ordered Hf0.25Ti0.75Si (Pm, #6), biaxially strained by -1% in the (001) plane; PBEsol; d_max from Ti to its first coordination shell: 2.821 Å; εzz (z normal to the (001) plane): 0.902 %
lanthanum lutetium oxide (LaLuO3) (P3m1, #156), under biaxial strain of +1.5% in the (0001) plane, other dimensions fixed; HSE06@PBE; computed minimum direct band gap: 6.208 eV [experiment: unstrained LaLuO3 (perovskite, Pnma): optical gap = 5.6 eV]
HfTa3Si4 (Pm, #6); PET-MAD-S 1.6 (machine-learned potential); mean atomic volume: 15.4 Å^3/atom
MgCr4O8 (F-43m, #216), under biaxial strain of +1% in the (001) plane, other dimensions fixed; PBE; mean nearest-neighbour distance: 1.957 Å; shortest O nearest-neighbour distance: 1.932 Å; d_max from O to its first coordination shell: 2.018 Å
Sc2TiSiO7 (Cm, #8), +1% strain along [100], no Poisson relaxation; optB88-vdW (remark: doubtful); me*: 3.07 m0
GaSb (P-6m2); PBE; mean atomic volume: 24.2 Å^3/atom
Ga6PAs5 (P3m1, #156); MACE-MPA-0 (machine-learned potential); elastic tensor component C44: 28.57 GPa
ordered Sn0.25Si1.75GeC (P3m1, #156); PBE; average DOS within approximately ±0.4 eV of the Fermi level: 0.278 states/eV per atom
ordered W0.5Mo0.5S2, sheet, under an in-plane biaxial strain of -2%; HSE06@PBE; IP: 5.93 eV
BaFe2P2 (I4/mmm), at 10 GPa; rev-vdW-DF2; mean atomic volume: 16.4 Å^3/atom [experiment: BaFe2P2 (I4/mmm) at ambient pressure: volume = 18.35 Å³/atom (diffraction)]
YAl3Ga2N6 (P3m1, #156); r²SCAN; me*: 0.51 m0
B2 NiGa (Pm-3m); SCAN; mean atomic volume: 11.8 Å^3/atom [experiment: volume = 12.02 Å³/atom (diffraction)]
Sr2ZrRuO6 (P4/mmm, #123), -1.5% strain applied along the [001] axis; SevenNet-l3i5 (machine-learned potential); mean atomic volume: 13.5 Å^3/atom
ordered Al0.5Ga0.5F3 (R-3, #148); GW (G₀W₀@PBE); computed band gap Eg: 10.19 eV
GeSi3 (R3m), -2% biaxial strain in the (0001) plane; r²SCAN; mean atomic volume: 20.1 Å^3/atom
MnNi2Al (Fm-3m); PBE; average DOS within approximately ±0.2 eV of the Fermi level: 0.671 states/eV per atom; avg. Fermi velocity vF: 4.241 10⁵ m/s; near-EF spin polarization: -33.37 %; maximum site-projected spin moment: 3.182 μB